{"formula": "WVTi", "sg": "I4mm, tetragonal", "xc": "GGA-PBEsol", "C13 [GPa]": 136.6, "C33 [GPa]": 280.0, "C44 [GPa]": 23.08, "Poisson's ratio (Voigt–Reuss–Hill average)": 0.396, "isotropic aggregate V_P [km s⁻¹]": 4.822, "v_t (polycrystal) [km s⁻¹]": 2.001}
{"formula": "Ca2Ba2As2O", "sg": "I4/mmm, tetragonal", "xc": "GGA-PBEsol", "C13 [GPa]": 22.11, "C33 [GPa]": 86.36, "C44 [GPa]": 23.20, "Poisson's ratio (Voigt–Reuss–Hill average)": 0.229, "isotropic aggregate V_P [km s⁻¹]": 4.441, "v_t (polycrystal) [km s⁻¹]": 2.633}
{"formula": "AlCuPt2", "sg": "I4/mmm, tetragonal", "xc": "HSE06 hybrid DFT", "C13 [GPa]": 178.8, "C33 [GPa]": 256.0, "C44 [GPa]": 102.1, "Poisson's ratio (Voigt–Reuss–Hill average)": 0.330, "isotropic aggregate V_P [km s⁻¹]": 4.679, "v_t (polycrystal) [km s⁻¹]": 2.357}
{"formula": "RhAgS2", "sg": "R-3m, rhombohedral", "xc": "GGA-PBEsol", "C13 [GPa]": 82.70, "C33 [GPa]": 264.2, "C44 [GPa]": 10.15, "Poisson's ratio (Voigt–Reuss–Hill average)": 0.387}
{"formula": "Be2K2PAs", "sg": "P-6m2, hexagonal", "xc": "GGA-PBEsol", "C13 [GPa]": 9.20, "C33 [GPa]": 71.46, "C44 [GPa]": 20.85, "Poisson's ratio (Voigt–Reuss–Hill average)": 0.197, "isotropic aggregate V_P [km s⁻¹]": 5.883, "v_t (polycrystal) [km s⁻¹]": 3.613}
{"formula": "CoAl4", "sg": "R-3m", "xc": "GGA-PBEsol", "C13 [GPa]": 76.27, "C33 [GPa]": 164.9, "C44 [GPa]": 56.45, "highest spin moment of any atom [μB]": 0.582, "Poisson's ratio (Voigt–Reuss–Hill average)": 0.280, "isotropic aggregate V_P [km s⁻¹]": 6.765}
{"formula": "InIr2Ta", "sg": "I4/mmm, tetragonal", "xc": "GGA-PBEsol", "C13 [GPa]": 196.4, "C33 [GPa]": 432.4, "C44 [GPa]": 100.9, "intraband plasma energy for polarisation parallel to the c axis [eV]": 4.573, "ρλ along the c-axis [10⁻¹⁶ Ω m²]": 15.04, "Poisson's ratio (Voigt–Reuss–Hill average)": 0.327}
{"formula": "PbIn2MgCl6", "sg": "R3, rhombohedral", "xc": "HSE06 hybrid DFT", "C13 [GPa]": 15.71, "C33 [GPa]": 19.83, "C44 [GPa]": 8.26, "Poisson's ratio (Voigt–Reuss–Hill average)": 0.371, "isotropic aggregate V_P [km s⁻¹]": 2.763, "v_t (polycrystal) [km s⁻¹]": 1.250}
{"formula": "InLaS2", "sg": "R-3m, rhombohedral", "xc": "optB88-vdW", "C13 [GPa]": 28.77, "C33 [GPa]": 62.93, "C44 [GPa]": 21.06, "Poisson's ratio (Voigt–Reuss–Hill average)": 0.285, "isotropic aggregate V_P [km s⁻¹]": 3.937, "v_t (polycrystal) [km s⁻¹]": 2.158}
{"formula": "CdBaO2", "sg": "R-3m, rhombohedral", "xc": "GGA-PBEsol", "C13 [GPa]": 72.35, "C33 [GPa]": 150.6, "C44 [GPa]": 33.33, "Poisson's ratio (Voigt–Reuss–Hill average)": 0.423, "isotropic aggregate V_P [km s⁻¹]": 4.116, "v_t (polycrystal) [km s⁻¹]": 1.500}
{"formula": "Cr3FeAl4", "sg": "P4/mmm", "xc": "GGA-PBEsol", "remark": "not the ground state", "C13 [GPa]": 106.5, "C33 [GPa]": 220.1, "C44 [GPa]": 127.8, "highest spin moment of any atom [μB]": 2.439, "Poisson's ratio (Voigt–Reuss–Hill average)": 0.231, "isotropic aggregate V_P [km s⁻¹]": 7.202}
{"formula": "Al4InPAs4", "sg": "R3m, rhombohedral", "xc": "GGA-PBEsol", "C13 [GPa]": 38.36, "C33 [GPa]": 138.1, "C44 [GPa]": 32.39, "Poisson's ratio (Voigt–Reuss–Hill average)": 0.277, "empirical-model Hv [GPa]": 5.618, "isotropic aggregate V_P [km s⁻¹]": 5.530}
{"formula": "Pd3Zr", "sg": "I4/mmm, tetragonal", "xc": "HSE06 hybrid DFT", "C13 [GPa]": 143.4, "C33 [GPa]": 259.3, "C44 [GPa]": 96.79, "Poisson's ratio (Voigt–Reuss–Hill average)": 0.319, "isotropic aggregate V_P [km s⁻¹]": 5.120, "v_t (polycrystal) [km s⁻¹]": 2.641}
{"formula": "Li2InGaO4", "sg": "I-4", "xc": "GGA-PBEsol", "C13 [GPa]": 74.89, "C33 [GPa]": 123.9, "C44 [GPa]": 57.16, "Poisson's ratio (Voigt–Reuss–Hill average)": 0.320, "isotropic aggregate V_P [km s⁻¹]": 5.232, "v_t (polycrystal) [km s⁻¹]": 2.691}
{"formula": "CsCaSbBr6", "sg": "P312", "xc": "DFT-LDA", "C13 [GPa]": 9.87, "C33 [GPa]": 5.41, "C44 [GPa]": 6.52, "Poisson's ratio (Voigt–Reuss–Hill average)": 0.349, "isotropic aggregate V_P [km s⁻¹]": 1.833, "v_t (polycrystal) [km s⁻¹]": 0.883}
{"formula": "Ti2MoCu", "sg": "P4/mmm", "xc": "GGA-PBEsol", "C13 [GPa]": 105.1, "C33 [GPa]": 231.0, "C44 [GPa]": 38.94, "Poisson's ratio (Voigt–Reuss–Hill average)": 0.360, "isotropic aggregate V_P [km s⁻¹]": 5.547, "v_t (polycrystal) [km s⁻¹]": 2.596}
{"formula": "ZnCdMg2Se4", "sg": "P-4m2, tetragonal", "xc": "GGA-PBEsol", "C13 [GPa]": 45.37, "C33 [GPa]": 66.80, "C44 [GPa]": 23.48, "Poisson's ratio (Voigt–Reuss–Hill average)": 0.352, "isotropic aggregate V_P [km s⁻¹]": 4.138, "v_t (polycrystal) [km s⁻¹]": 1.978}
{"formula": "NaBaAgSnS4", "sg": "I-4", "xc": "GGA-PBEsol", "C13 [GPa]": 26.29, "C33 [GPa]": 47.20, "C44 [GPa]": 13.84, "Poisson's ratio (Voigt–Reuss–Hill average)": 0.337, "isotropic aggregate V_P [km s⁻¹]": 3.741, "v_t (polycrystal) [km s⁻¹]": 1.857}
{"formula": "TlLi2AsI6", "sg": "R-3, rhombohedral", "xc": "GGA-PBEsol", "C13 [GPa]": 7.20, "C33 [GPa]": 15.57, "C44 [GPa]": 7.27, "Poisson's ratio (Voigt–Reuss–Hill average)": 0.245, "isotropic aggregate V_P [km s⁻¹]": 2.202, "v_t (polycrystal) [km s⁻¹]": 1.279}
{"formula": "ordered Sc0.5In0.5N", "sg": "P4/nmm, tetragonal", "xc": "GGA-PBEsol", "C13 [GPa]": 130.6, "C33 [GPa]": 317.2, "C44 [GPa]": 135.2, "Poisson's ratio (Voigt–Reuss–Hill average)": 0.240, "isotropic aggregate V_P [km s⁻¹]": 7.374, "v_t (polycrystal) [km s⁻¹]": 4.313}
{"formula": "hcp Ru", "sg": "P63/mmc", "xc": "r2SCAN meta-GGA", "C13 [GPa]": 191.3, "C33 [GPa]": 683.1, "C44 [GPa]": 197.0, "Poisson's ratio (Voigt–Reuss–Hill average)": 0.248, "isotropic aggregate V_P [km s⁻¹]": 7.050, "v_t (polycrystal) [km s⁻¹]": 4.079, "observed": "C13 175 GPa (single crystal, 295 K, picosecond acoustics), C33 640.5 GPa, C44 180.6 GPa (hcp), Poisson's ratio 0.25 (hcp), longitudinal speed of sound 6530 m/s, or 6.53 km/s (hcp, 293 K), transverse speed of sound 3740 m/s (hcp)"}
{"formula": "Al3GaIn2Sb6", "sg": "P-4m2, tetragonal", "xc": "GGA-PBEsol", "C13 [GPa]": 37.62, "C33 [GPa]": 72.82, "C44 [GPa]": 33.20, "Poisson's ratio (Voigt–Reuss–Hill average)": 0.276, "empirical-model Hv [GPa]": 3.946, "isotropic aggregate V_P [km s⁻¹]": 4.112}
{"formula": "Ga2CuPd", "sg": "P4/mmm, tetragonal", "xc": "GGA-PBEsol", "C13 [GPa]": 138.2, "C33 [GPa]": 145.0, "C44 [GPa]": 48.02, "Poisson's ratio (Voigt–Reuss–Hill average)": 0.426, "isotropic aggregate V_P [km s⁻¹]": 4.245, "v_t (polycrystal) [km s⁻¹]": 1.524}
{"formula": "TaCuAg2Te4", "sg": "P-42m, tetragonal", "xc": "vdW-DF2", "C13 [GPa]": 10.42, "C33 [GPa]": 34.66, "C44 [GPa]": 8.93, "Poisson's ratio (Voigt–Reuss–Hill average)": 0.280, "isotropic aggregate V_P [km s⁻¹]": 2.247, "v_t (polycrystal) [km s⁻¹]": 1.243}
{"formula": "CdPbSe2", "sg": "P4/mmm", "xc": "GGA-PBEsol", "C13 [GPa]": 25.55, "C33 [GPa]": 126.5, "C44 [GPa]": 17.69, "Poisson's ratio (Voigt–Reuss–Hill average)": 0.303, "isotropic aggregate V_P [km s⁻¹]": 3.501, "v_t (polycrystal) [km s⁻¹]": 1.862}
{"formula": "YRbTe2", "sg": "P-3m1, trigonal", "xc": "GGA-PBEsol", "C13 [GPa]": 16.87, "C33 [GPa]": 58.66, "C44 [GPa]": 16.88, "Poisson's ratio (Voigt–Reuss–Hill average)": 0.262, "isotropic aggregate V_P [km s⁻¹]": 3.256, "v_t (polycrystal) [km s⁻¹]": 1.849}
{"formula": "Li2KRbSe2", "sg": "P4mm, tetragonal", "xc": "PBEsol+D3(BJ)", "C13 [GPa]": 20.11, "C33 [GPa]": 48.19, "C44 [GPa]": 9.32, "Poisson's ratio (Voigt–Reuss–Hill average)": 0.278, "isotropic aggregate V_P [km s⁻¹]": 3.777, "v_t (polycrystal) [km s⁻¹]": 2.095}
{"formula": "TiYN2", "sg": "R-3m, rhombohedral", "xc": "HSE06 hybrid DFT", "C13 [GPa]": 130.0, "C33 [GPa]": 481.1, "C44 [GPa]": 177.6, "Poisson's ratio (Voigt–Reuss–Hill average)": 0.213, "isotropic aggregate V_P [km s⁻¹]": 8.700, "v_t (polycrystal) [km s⁻¹]": 5.253}
{"formula": "MgBiO3", "sg": "R-3", "xc": "GGA-PBEsol", "C13 [GPa]": 77.75, "C33 [GPa]": 194.5, "C44 [GPa]": 64.75, "Poisson's ratio (Voigt–Reuss–Hill average)": 0.274, "isotropic aggregate V_P [km s⁻¹]": 5.549, "v_t (polycrystal) [km s⁻¹]": 3.095}
{"formula": "Ga2HfMg", "sg": "P4/mmm, tetragonal", "xc": "GGA-PBEsol", "C13 [GPa]": 62.93, "C33 [GPa]": 183.5, "C44 [GPa]": 62.85, "free-carrier plasma energy averaged over all directions [eV]": 5.805, "Drude ħω_p (ab-plane component) [eV]": 5.658, "intraband plasma energy for polarisation parallel to the c axis [eV]": 6.088}
{"formula": "ZrYO2", "sg": "P4/mmm, tetragonal", "xc": "GGA-PBEsol", "C13 [GPa]": 71.39, "C33 [GPa]": 418.0, "C44 [GPa]": 29.87, "free-carrier plasma energy averaged over all directions [eV]": 7.375, "Drude ħω_p (ab-plane component) [eV]": 7.708, "intraband plasma energy for polarisation parallel to the c axis [eV]": 6.659}
{"formula": "VMoS3Te", "sg": "P3m1, trigonal", "xc": "rVV10", "C13 [GPa]": 12.43, "C33 [GPa]": 56.63, "C44 [GPa]": 9.56, "highest spin moment of any atom [μB]": 0.670, "Poisson's ratio (Voigt–Reuss–Hill average)": 0.277}